Computed values

Task: estimate the PBE+U result for AgLiO$_6$V$_2$ in C2/c, no. 15.
Answer: lattice constant a 10.59 Å, cell parameter along the b axis 10.41 Å, unit-cell parameter c 5.851 Å and interaxial angle β in the conventional cell 114.0 deg

Q: What does PBEsol give for wurtzite GaN in P6$_3$mc, no. 186 ([11$\bar{2}$0] axis strained uniaxially by +0.5%)?
A: The lattice constant a is 3.183 Å, the unit-cell parameter c is 5.181 Å, the crystallographic density D$_x$ is 6.098 g cm⁻³, the ⟨d$_{NN}$⟩ is 1.946 Å, the shortest N–X distance (X in the first shell) is 1.946 Å and the distance from nitrogen to the furthest atom in its first coordination sphere is 1.953 Å.
Measurements on unstrained GaN (P63mc) find a density of 6.1 g/cm³ (298 K). Measurements on unstrained GaN (wurtzite, P63mc) find a = 3.188, c = 5.183 Å.

Q: What does PBE give for O$_6$RuSr$_2$Ti in P4/mmm, no. 123 (at 2 gigapascals)?
A: The volume strain ε$_V$ is -1.124 %.

Q: What does PBEsol give for Sc3YIn2Ga3N9 in P31m (-3% uniaxial strain along [1-100])?
A: The effective mass of electrons is 0.53 mₑ.

Q: What does r2SCAN give for orthorhombic N$_2$SiZn (biaxially strained by +1% in the (001) plane)?
A: The effective mass of electrons is 0.34 mₑ.

Q: What does MACE-MPA-0 (machine-learned potential) give for BCo$_2$Ni in Pnma, no. 62?
A: The bulk modulus B is 232 GPa.

Task: estimate the PET-OMat-S+D3(BJ) (machine-learned potential) result for Sn3GeSi2N8 in Pm (-1.5% biaxial strain in the (010) plane).
Answer: strain energy per atom 5.195 meV per atom and average in-plane stress (tensile positive) -4.302 GPa

Q: What does PBEsol+U give for a 2D form of O$_3$PbTi (remark: doubtful)?
A: The electron affinity χ is 1.81 eV.

Q: What does PBE+U give for Fe$_4$K$_2$O$_7$ in P$\bar{3}$1m, no. 162?
A: The lattice constant a is 5.270 Å and the unit-cell parameter c is 6.943 Å.

Q: What does PBE give for ScSi3 in Pm-3m?
A: The Hill-averaged shear modulus G$_H$ is 44.17 GPa, the VRH Young's modulus is 114.6 GPa, the second-order elastic constant C$_{11}$ is 133.2 GPa, the second-order elastic constant C$_{12}$ is 74.84 GPa, the second-order elastic constant C$_{44}$ is 58.35 GPa and the Poisson's ratio ν$_H$ in the Hill approximation is 0.297.

Q: What does r2SCAN give for ordered Ge$_{0.5}$Sn$_{0.5}$MoTe$_3$ in R3, no. 146 (remark: doubtful: it includes the strain energy of another functional's geometry)?
A: The formation enthalpy is -0.06 eV/atom.

Task: estimate the PBE0@PBE result for GeMgO$_3$ in R32, no. 155 (constrained to the MgSnO$_3$ lattice).
Answer: computed bandgap 4.02 eV
Measurements on unstrained GeMgO3 (Pbca) find an optical gap of 5.68 eV (polycrystal, 295 K, diffuse reflectance).